DFT results

SevenNet-l3i5+D3(BJ) (machine-learned potential) predicts that Mg2SnGeO6 (space group No. 146) has a heat of formation of -2.17 eV/atom. PET-OMAD-S (machine-learned potential) gives Li2MoO4 (space group Fd-3m) a volume per atom of 10.6 Å^3/atom. Experimentally, Li2MoO4 (R-3) has a volume of 13.49 Å³/atom (150 K, diffraction). DFT (LDA) predicts that TiSi2C3 (space group No. 156) (remark: doubtful: it includes the strain energy of another functional's geometry) has a heat of formation of -0.14 eV/atom. SevenNet-0 (machine-learned potential) gives the rubidium rhenium fluoride Rb2ReF6 (space group No. 164) a heat of formation of -2.46 eV/atom. DFT (LDA) gives the Li-Bi compound Li3Bi (space group No. 194) a G_H of 23.76 GPa, a Hill Young's modulus E_H of 56.02 GPa, an elastic constant C11 of 74.40 GPa, an elastic constant C12 of 16.43 GPa and an elastic constant C13 of 1.85 GPa. SevenNet-l3i5 (machine-learned potential) gives calcite-type AlBO3 a volume per atom of 8.1 Å^3/atom. As measured, AlBO3 (R-3c) has a volume of 7.91 Å³/atom (diffraction). MS2 predicts that the hafnium silicide HfSi (space group No. 65) (Amm2 symmetry before relaxation) has a DOS within ~0.4 eV of E_F of 0.492 states/eV per atom. DFT-PBEsol predicts that the palladium niobium selenide Pd3Nb2Se8 (space group No. 55) (6 GPa) has a volume per atom of 19.5 Å^3/atom. rSCAN gives Ni2CoSn (space group Fm-3m) a DOS within ~0.2 eV of E_F of 1.485 states/eV per atom, a Fermi-surface average of v_F of 1.950 10⁵ m/s, a near-E_F spin polarization of -69.32 % and a largest local magnetic moment (spin contribution) of 1.788 Bohr magnetons. PBE+D3(BJ) predicts that TaMo3S5Te3 (space group Pm) (-3.6% biaxial strain in the (001) plane) has a calculated band-gap energy of 0.00 eV. LDA (VWN) predicts that the chromium tantalum telluride CrTaTe4 (space group No. 10) (ferromagnetic configuration) has a calculated band-gap energy of 0.00 eV. DFT-PBE predicts that the niobium tungsten oxide NbWO4 (space group No. 65) (-0.8% isotropic strain within the (001) plane) has an E(ε) − E(0) of 2.469 meV per atom and an average of the two in-plane principal stresses (tension taken as positive) of -4.059 GPa. DFT-PBE predicts that GeSi2C2Sn (space group No. 44) (remark: doubtful: it includes the strain energy of another functional's geometry) has a heat of formation of 0.22 eV/atom. DFT-PBEsol predicts that the tin oxide SnO2 (space group No. 152) has a lowest zone-centre optic mode frequency (negative when imaginary) of 96.18 cm^-1. DFT-PBEsol gives mu-Nb6Co7 (space group No. 166) (+1% isotropic strain within the (0001) plane) a volume per atom of 13.3 Å^3/atom. DFT-PBE gives monoclinic AlGaO3 (space group No. 12) a heat of formation of -2.38 eV/atom. r2SCAN+rVV10 gives Ba2TiVS6 (space group P-3m1) a calculated band-gap energy of 0.00 eV. PET-MAD-S 1.6 (machine-learned potential) predicts that the Pb-Ga compound PbGa (space group No. 166) has a heat of formation of 0.21 eV/atom. DFT-PBE predicts that the yttrium scandium gallium nitride Y2Sc3Ga2N7 (space group No. 44) (using the Y2Sc3In2N7 cell parameters) has an average nearest-neighbour interatomic distance of 2.266 angstrom and an average distance from the Ga site to its 6 nearest neighbors of 2.316 angstrom. DFT-PBE gives Lu3Co6Si2 (space group Im-3m) a heat of formation of -0.52 eV/atom. revPBE predicts that Au has an elastic constant C44 of 23.34 GPa, a ν_VRH of 0.437, a longitudinal sound speed in the polycrystalline material of 2.883 km s⁻¹, a transverse sound velocity v_t of the polycrystalline aggregate of 0.964 km s⁻¹ and a θ_D from elastic constants of 123.8 K. Experiment gives it a C44 of 42 GPa (fcc), a Poisson's ratio of 0.42 (hard drawn), a longitudinal speed of sound of 3.24 km/s (approximate), a transverse speed of sound of 1200 m/s (293 K, hard drawn) and a Debye temperature of 165 K (fcc, 0 K, calorimetric). DFT-PBE predicts that HfZrSi2O8 (space group No. 119) (-0.8% isotropic strain within the (001) plane) (remark: doubtful) has an electron band mass of 2.02 m_e. DFT-PBEsol gives AlB2-type NbB2 (space group P6/mmm) (-2% uniaxial strain along [0001]) (remark: without LO-TO splitting) a highest-frequency Γ mode without LO–TO splitting of 791 cm^-1. DFT (LDA) gives the nickel oxide NiO (space group No. 166) (uniaxial strain ∥ [0001]: -1.2%) a largest local magnetic moment (spin contribution) of 1.162 Bohr magnetons. Experiment gives unstrained NiO (NaCl type, rhombohedrally distorted, R-3m) an ordered moment of 1.8 μB (for Ni). DFT (LDA) gives the indium aluminum nitride In2Al3N5 (space group No. 160) a calculated band-gap energy of 1.06 eV. DFT-PBE gives the Fe-Co-Ni compound Fe4Co3Ni (space group No. 229) (uniaxial strain ∥ [111]: -1%) a volume per atom of 11.4 Å^3/atom. HSE06@PBE predicts that the tungsten oxide WO3 (space group No. 129) (-0.8% isotropic strain within the (001) plane) has a calculated direct band gap of 2.247 eV. In the lab, unstrained WO3 (P21/c) shows a smallest direct gap of 3.5 eV (direct optical gap, photoelectrochemical). PBEsol+D3(BJ) gives 3C-SiC (space group No. 216) (4 GPa) (remark: without LO-TO splitting) a highest-frequency Γ mode without LO–TO splitting of 820 cm^-1. Experiment gives SiC (3C (zinc blende), F-43m) at ambient pressure a highest zone-centre phonon of 797.5 cm⁻¹ (292 K, FTIR reflectance). WC gives the strontium titanium tin oxide Sr2TiSnO6 (space group No. 87) (uniaxial strain ∥ [001]: +1.5%) (remark: doubtful) a harmonic mean of the directional hole effective masses of 1.827 m_e. PBEsol0 gives the lithium tantalum niobium oxide Li2TaNbO6 (space group No. 146) a calculated band-gap energy of 5.73 eV. DFT (r2SCAN) predicts that SnGe2SiO8 (space group No. 35) has an electron band mass of 0.28 m_e. LAK predicts that the molybdenum thallium telluride Mo3TlTe3 (space group No. 176) (-1.5% isotropic strain within the (10-10) plane) has a volume per atom of 28.3 Å^3/atom. In the lab, unstrained Mo3TlTe3 (P63/m) shows a volume of 25.20 Å³/atom (diffraction).